Computed values

PET-OMat-S (machine-learned potential) predicts that BaSrMgReO₆ in No. 216 (remark: without LO-TO splitting) has a highest optical phonon frequency at Γ of 784 1/cm.
PET-OMat-S (machine-learned potential) gives AgCoNiAl₃ in No. 156 (remark: without LO-TO splitting) a highest optical phonon frequency at Γ of 321 1/cm.
DFT-PBE predicts that Zn2SeS in P-4m2 (+2% biaxial strain in the (001) plane) (remark: without LO-TO splitting) has a highest optical phonon frequency at Γ of 292 1/cm.
DFT (LDA) gives InBNP in No. 156 (remark: without LO-TO splitting) a highest optical phonon frequency at Γ of 803 1/cm.
SevenNet-l3i5 (machine-learned potential) gives Mg₂InPO₂ in No. 139 (remark: without LO-TO splitting) a highest optical phonon frequency at Γ of 524 1/cm.
Experimentally, BP (F-43m) has a highest zone-centre phonon of 794 cm⁻¹ (zinc blende, 300 K, Raman scattering). DFT (LDA) gives cubic boron phosphide (remark: without LO-TO splitting) a highest optical phonon frequency at Γ of 828 1/cm.
In experiments on Si0.5Ge0.5 (diamond-type random alloy, Fd-3m), the highest zone-centre phonon is 490 cm⁻¹ (film, 300 K, Raman scattering). DFT-r2SCAN gives zinc-blende Si₀.₅Ge₀.₅ (remark: without LO-TO splitting) a highest optical phonon frequency at Γ of 415 1/cm.
PET-MAD-S 1.6+D3(BJ) (machine-learned potential) predicts that an isolated sheet of ordered GaSe₀.₅S₀.₅ (remark: without LO-TO splitting) has a highest optical phonon frequency at Γ of 346 1/cm.
PET-MAD-S 1.6+D3(BJ) (machine-learned potential) predicts that Bi2Sb2Se3Te3 in Cm (at 4.5 GPa) (remark: without LO-TO splitting) has a highest optical phonon frequency at Γ of 201 1/cm.
PBE+D3(BJ) predicts that HfSSe in No. 12 (shear strain of +1.5% between the [010] and [001] directions) (remark: without LO-TO splitting) has a highest optical phonon frequency at Γ of 309 1/cm.
GFN1-xTB (tight binding) gives ordered AlP₀.₄As₀.₆ in No. 8 (remark: without LO-TO splitting) a highest optical phonon frequency at Γ of 407 1/cm.
SevenNet-0 (machine-learned potential) gives TiNbCrN₃ in No. 156 (remark: without LO-TO splitting) a highest optical phonon frequency at Γ of 619 1/cm.
DFT-PBE predicts that InAlTe3 in P63/mmc (remark: without LO-TO splitting) has a highest optical phonon frequency at Γ of 291 1/cm.
PET-OMat-S (machine-learned potential) gives FeCoNi6 in R-3m (remark: without LO-TO splitting) a highest optical phonon frequency at Γ of 257 1/cm.
DFT-PBEsol predicts that α-molybdenum diboride in No. 191 (remark: without LO-TO splitting) has a highest optical phonon frequency at Γ of 870 1/cm.
MACE-MPA-0 (machine-learned potential) gives La2MnTiS6 in Fm-3m (remark: without LO-TO splitting) a highest optical phonon frequency at Γ of 365 1/cm.
DFT-PBEsol predicts that Ba2TiZrO6 in P4mm (remark: without LO-TO splitting) has a highest optical phonon frequency at Γ of 747 1/cm.
PET-OMat-S (machine-learned potential) gives Ir₃MnN in No. 221 (remark: not the ground state; without LO-TO splitting) a highest optical phonon frequency at Γ of 262 1/cm.
MACE-MPA-0 (machine-learned potential) gives zinc-blende MgSe in F-43m (remark: without LO-TO splitting) a highest optical phonon frequency at Γ of 252 1/cm.
PET-OMAD-S (machine-learned potential) predicts that In₃Sn in No. 65 (remark: doubtful: it relaxed to a cell whose proportions differ from the given one's by over 8%; without LO-TO splitting) has a highest optical phonon frequency at Γ of 113 1/cm.
PET-MAD-S 1.6 (machine-learned potential) gives ordered Ga₀.₅Al₀.₅N in No. 156 (remark: without LO-TO splitting) a highest optical phonon frequency at Γ of 714 1/cm.
DFT (LDA) gives antifluorite sodium sulfide (under biaxial strain of +1.6% in the (001) plane) (remark: without LO-TO splitting) a highest optical phonon frequency at Γ of 212 1/cm.
DFT-PBEsol predicts that TiNiSi2 in P4/mmm (remark: without LO-TO splitting) has a highest optical phonon frequency at Γ of 410 1/cm.
GFN1-xTB (tight binding) predicts that Ga4Al4NP7 in Cm (remark: without LO-TO splitting) has a highest optical phonon frequency at Γ of 415 1/cm.